With HSE06, we obtain for bismuth diselenide (C2/m) a calculated E_gap of 1.24 eV.
Calculations on BaY2Mo2O3N4 (I4/mmm) with r²SCAN+rVV10 yield a calculated E_gap of 0.00 eV.
Calculations on double perovskite Sr2FeOsO6 with r²SCAN+U yield a calculated E_gap of 0.87 eV.
With HSE06, we obtain for Na3Lu2Cl9 (P1) a calculated E_gap of 6.57 eV.
Calculations on GdOs3BeB (P6_3/mmc) with r²SCAN yield a calculated E_gap of 0.00 eV.
As measured, MnO2 (phase not stated) has a band gap of 0.25 eV. Calculations on manganese(IV) oxide (Pmmn) with r²SCAN+rVV10 yield a calculated E_gap of 1.09 eV.
With PBE+U, we obtain for NiCoO2 (Fd-3m) a calculated E_gap of 2.39 eV.
With r²SCAN+rVV10, we obtain for AgVCl4 (Imma) a calculated E_gap of 0.29 eV.
With r²SCAN, we obtain for Zr4BeP (I422) a calculated E_gap of 0.00 eV.
With HSE06, we obtain for RaTiS3 (Cmc2_1) a calculated E_gap of 0.81 eV.
With r²SCAN, we obtain for Rb2Li2PbO4 (C2/m) a calculated E_gap of 2.05 eV.
In experiments on YPt2Si2 (P4/nmm), the band gap is 0 eV (a metal, no gap). Calculations on YPt2Si2 (I4/mmm) (nonmagnetic calculation) with r²SCAN yield a calculated E_gap of 0.00 eV.
Calculations on ferrous molybdate (F-43m) with HSE06 yield a calculated E_gap of 1.24 eV.
Calculations on anhydrous lithium hydroxide (Ama2) with HSE06 yield a calculated E_gap of 6.56 eV.
Calculations on Gd2AuO3F (P3m1) with r²SCAN yield a calculated E_gap of 3.29 eV.
Calculations on SrCaP4O12 (C2) with HSE06 yield a calculated E_gap of 7.35 eV.
In experiments on In0.5Al0.5P (alloy, F-43m), the smallest direct gap is 2.61 eV (film, 6e+17 carriers per cm³, p-type cladding layer in laser structure, photoreflectance). With HSE06, we obtain for ordered In0.5Al0.5P (I-42d) a calculated E_gap of 2.34 eV.
Calculations on Na2MgHg3Tl3 (P6_3/mcm) with r²SCAN yield a calculated E_gap of 0.00 eV.
With r²SCAN+U, we obtain for Sr4Mn4O11 (Amm2) a calculated E_gap of 2.22 eV.
With HSE06, we obtain for SrCuP (P6_3/mmc) a calculated E_gap of 0.58 eV.
When HfSiO4 (amorphous) is measured, the band gap is 6.0 eV. With evGW0, we obtain for hafnium(IV) silicate (I4_1/amd) a calculated E_gap of 8.57 eV.
Calculations on Ba3P2Se8 (P-3m1) with G0W0 with spin-orbit coupling yield a calculated E_gap of 2.07 eV.
Calculations on Ga4P5H3 (P1) with HSE06 yield a calculated E_gap of 2.40 eV.
With r²SCAN+rVV10, we obtain for NaPbAsTe3 (Cm) a calculated E_gap of 0.92 eV.
When KCaF3 (Pnma) is measured, the band gap is 10.86 eV. Calculations on KCaF3 (R3c) with HSE06 yield a calculated E_gap of 8.88 eV.
With HSE06, we obtain for Sr9P5N12 (P-1) a calculated E_gap of 1.94 eV.
Calculations on Tl2Cu2HfTe4 (P4_2/mcm) with HSE06 yield a calculated E_gap of 0.84 eV.
With r²SCAN, we obtain for HfSeS (R-3m) a calculated E_gap of 1.05 eV.
With HSE06, we obtain for half-Heusler LuPtSb (F-43m) a calculated E_gap of 0.53 eV.
With r²SCAN, we obtain for CsPdF3 (I4/mcm) a calculated E_gap of 0.08 eV.
When WO3 (P21/c) is measured, the band gap is 2.8 eV (approximate). Calculations on tungstia (P2_12_12_1) with HSE06 yield a calculated E_gap of 3.43 eV.
Calculations on BaPb(CO3)2 (Pm) with HSE06 yield a calculated E_gap of 5.19 eV.